Calculated properties

monoclinic GaTe (C2/m), sheet, 2 layers | DFT-LDA | IP 5.1 eV; vs observed: GaTe (C2/m): ionisation energy 4.95 eV
(11-20) GeSi3C3Sn surface (R3m, rhombohedral), 8.4 Å film | GGA-PBE (remark: doubtful: it includes the strain energy of another functional's geometry) | surface formation energy 0.9 J/m2
Ir2B3 (C2/m), (100) surface, 5.2 Å film | optB88-vdW | E_vac − EF 5.5 eV
CuZnAl4 (I422) | GGA-PBE | mean density of states in a window of roughly ±0.4 eV centred on EF 0.289 states/eV per atom
SnSSe (P63mc), sheet, 2 layers | MS2 | theoretical smallest valence-to-conduction band gap at the same k-point 1.526 eV
Tl3Al3Se5Te (Cm, monoclinic) | r2SCAN+D3(BJ) | cell volume per atom 29 Å³/atom
calcium nickel hydride CaNiH3 (R-3m, rhombohedral), substitutional Cd impurity at the Ca site, 1 in 7 | revTPSS | mean density of states in a window of roughly ±0.4 eV centred on EF 0.169 states/eV per atom
scandium indium nitride Sc3InN4 (R-3m, rhombohedral), substitutional O impurity at the N site (next to 3 In and 3 Sc), 1 in 16 | SevenNet-l3i5 (machine-learned potential) | substitution energy E_sub -2.8 eV
indium aluminum arsenide In2AlAs3 (P3m1, trigonal), substitutional Si impurity at the As site (site 5 of 6), 1 in 24 | r2SCAN+rVV10 (remark: doubtful: the moment doesn't fit the electron count, so bands are partly filled on this k-mesh) | theoretical width of the largest electronic gap close to EF 0.351 eV | theoretical energy separation between the highest filled and lowest empty states 0.000 eV
(010) Si2GeN4 surface (P21/m, monoclinic), 6.0 Å film | PBE+D3 | theoretical smallest valence-to-conduction band gap at the same k-point 1.463 eV
titanium niobium oxide TiNbO4 (Cmmm, orthorhombic), (100) slab, 13.2 Å film | GGA-PBEsol | E_vac − EF 4.8 eV
SnGe3 (P63mc), P substituting for Ge (next to 3 Ge and 1 Sn), 1 in 24 | PBE+D3(BJ) (remark: doubtful: it includes the strain energy of another functional's geometry) | substitution energy E_sub 0.5 eV
skippenite (Bi2Se2Te) (R-3m), sheet, 3 layers | HSE06@PBE | theoretical smallest valence-to-conduction band gap at the same k-point 1.246 eV; vs observed: bulk Bi2Se2Te (alloy, R-3m): band gap 0.25 eV (ARPES at 10-80 K)
zirconium platinum silicide ZrPtSi (F-43m, cubic) | GGA-PBEsol | formation energy -1.1 eV per atom
Ga2Al3 intermetallic (Immm, orthorhombic) | DFT-LDA | mean density of states in a window of roughly ±0.4 eV centred on EF 0.385 states/eV per atom
BST50 (BaSrTi2O6) (Amm2, orthorhombic) | r²SCAN | cell volume per atom 12 Å³/atom
TaNbN2 (P-6m2) | PET-OMAD-S (machine-learned potential) (remark: without LO-TO splitting) | highest Γ-point phonon frequency 594 cm-1
Mg3HgSTe3 (P3m1, trigonal), neutral S monovacancy, 32-atom cell | GGA-PBEsol | avg. 1NN radial relaxation around the defect (+ outward, − inward) -0.056 Å | largest atomic shift in the host crystal 0.577 Å
sodium chloride (NaCl), (110)-oriented film, about 8 Å thick, with K for the outermost Na | GGA-PBE | mean nearest-neighbor separation 2.846 Å | vertical height h between the lowest and highest atoms 6.362 Å | substituent–host NN distance in the slab 2.842 Å
Hf7TaC5 (Cm) | MACE-MPA-0 (machine-learned potential) | G_VRH 98.98 GPa | E_VRH 253.2 GPa | highest Gamma-point phonon wavenumber of the calculated cell 587.2 cm-1 | enthalpy of mixing ΔH_mix from the R-3m end members Hf8C5 and Ta8C5 -1.818 meV/atom
Pb4SnSe3Te2 (R3m, rhombohedral) | GGA-PBE (remark: doubtful) | CBM effective mass 0.13 m₀
(11-20) AlB2-type magnesium diboride surface, 10.6 Å film | DFT-LDA | mean nearest-neighbor separation 1.927 Å | slab thickness d between the centres of the outermost atoms 9.314 Å | minimum distance between any two atoms 1.568 Å
CuPt-ordered In2SbAs (R3m), (11-20) surface, 9.1 Å film | MACE-MPA-0+D3(BJ) (machine-learned potential) | surface formation energy 0.6 J/m2
Bi2Sc2S3Te3 (Cm, monoclinic) | PBE+D3(BJ) | cell volume per atom 27 Å³/atom